Crystal & Space group & System & Method & Remark & Result & expt. \\
\hline
CuMg4O5 & #12 & - & r²SCAN+U & - & net magnetic moment 0.00 μB/atom & - \\
MgGe30TcTe32 & #8 & - & r²SCAN+rVV10 & - & shear modulus 28 GPa; Young's modulus 69 GPa & - \\
Nb3Sb & Pm-3n & interstitial O & r2SCAN meta-GGA & - & binding energy of one added O atom 2.29 eV; volume that one added O atom takes up 11.3 Å³; change of the cell's net moment with one O atom added 0.00 μB & - \\
lutetium niobate & #12 & - & HSE06 hybrid DFT & - & calculated band gap 4.89 eV & - \\
ThTi6S14 & #148 & (0001) surface & r²SCAN+rVV10 & - & ionization energy 6.46 eV & - \\
Ru3Rh2ZnSi4 & #12 & hydrogen interstitial & r2SCAN meta-GGA & in a cell of 20 atoms & binding energy of one added H atom -1.45 eV; volume that one added H atom takes up 6.5 Å³ & - \\
calcite-type gallium borate & - & - & DD-RSH-CAM with spin-orbit coupling & - & calculated band gap 7.99 eV & - \\
Ba2Cd3O5 & #12 & gap: HSE06, wavelength: 589, thickness: 500 & r²SCAN with independent particles and HSE06's gap, at 589 nm & - & refractive index at 589 nm, if that lies below the direct gap 2.21; birefringence at 589 nm, if that lies below the direct gap 0.042 & - \\
MgPt3 & Pm-3m & (221) surface & r²SCAN+rVV10 & - & work function 4.72 eV & - \\
KBaGaTeO6 & #216 & - & DD-r²SCANH with spin-orbit coupling & - & calculated band gap 2.02 eV & - \\
magnesium metasilicate ilmenite & - & - & r2SCAN meta-GGA & - & formation energy -2.96 eV/atom & formation enthalpy -1486.6 kJ/mol (ilmenite, 298.15 K) \\
Ta2ZnN & #164 & - & r2SCAN meta-GGA & - & density 13.33 g/cm³; energy above competing phases 166 meV/atom; cohesive energy 6.19 eV/atom; states at Fermi level 0.26 per eV per atom & - \\
Hf2O3Se & #14 & - & r2SCAN meta-GGA & - & density 10.11 g/cm³; energy above competing phases 93 meV/atom; cohesive energy 7.11 eV/atom & - \\
sphalerite-type cadmium selenide & - & (211) surface & r²SCAN+rVV10 & - & surface energy 0.61 J/m2 & - \\
Ti3Ni20B6 & #225 & - & r2SCAN meta-GGA & - & formation energy -0.43 eV/atom & - \\
SnO(SO4) & #15 & - & a search for surface states (r²SCAN) & - & calculated part of the gap that surface states fill 0.58 eV; calculated reach of filled surface states into the gap 0.58 eV; calculated reach of empty surface states into the gap 0.00 eV & - \\
Y2CrO6 & P21/m & - & r2SCAN meta-GGA & - & shear modulus 34 GPa; Young's modulus 88 GPa & - \\
Li2H4TeO6 & #12 & - & the RPA on parting layers (on PBEsol's orbitals, with r²SCAN+D4's spacing and relaxation) & - & exfoliation energy by the RPA 47.8 meV/Å² & - \\
fergusonite yttrium niobate & #15 & - & DFT (PBEsol) & - & calculated least direct gap 3.74 eV & band gap 4.56 eV (monoclinic fergusonite, powder, 300 K, diffuse reflectance) \\
Zr34Mo2O37 & #38 & (010) surface & r2SCAN meta-GGA & - & surface energy 1.91 J/m2 & - \\
Si20S39 & P1 & - & derived from HSE06, and from the study of self-trapping (r²SCAN+rVV10, with the carrier's self-interaction removed), with any spin-orbit correction & - & calculated band gap, with any spin-orbit shift, less the depth of the self-trapped hole's level 1.72 eV & - \\
LiZn6AlO8 & #31 & - & r²SCAN+rVV10 & - & density 5.11 g/cm³; energy above competing phases 13 meV/atom; cohesive energy 4.38 eV/atom & - \\
A15 Ta3Au & - & - & r2SCAN meta-GGA & the magnetic order is undecided & largest atomic moment 0.07 μB; magnetisation 0.07 T; size of the spin polarisation at Fermi level 2 %; lead of parallel spins over the best other order 1 meV per magnetic atom & - \\
Ca2Sn3GeP4 & #166 & - & r2SCAN meta-GGA & - & volume 23.8 Å³/atom & - \\
anatase HfO2 & I41/amd & - & r2SCAN meta-GGA & - & density 8.32 g/cm³; cohesive energy 7.78 eV/atom & HfO2 (phase not stated): cohesive energy 7.815 eV per atom (heats of formation); HfO2 (tetragonal, P42/nmc): density 10 g/cm³ \\
LiNiAlBr6 & #146 & neutral aluminum vacancy & r2SCAN meta-GGA & - & change of the net moment by a vacancy -3 μB & - \\
Na3AlO3 & #12 & - & GW (G₀W₀@r²SCAN) & - & calculated band gap 6.13 eV & - \\
KZr2O2N & #187 & - & r2SCAN meta-GGA & - & shear modulus 87 GPa; Young's modulus 218 GPa & - \\
Ca3In2P4 & C2/c & - & HSE06 hybrid DFT & - & calculated band gap 1.91 eV & - \\
Zn3BeAlAsS4 & #1 & - & r2SCAN meta-GGA & - & bulk modulus 77 GPa & - \\
A15 Mo3Sn & #223 & (310) surface & r2SCAN meta-GGA & - & work function 4.29 eV & - \\
W4Ni6Pd5 & #71 & - & r2SCAN meta-GGA & - & bulk modulus 246 GPa & - \\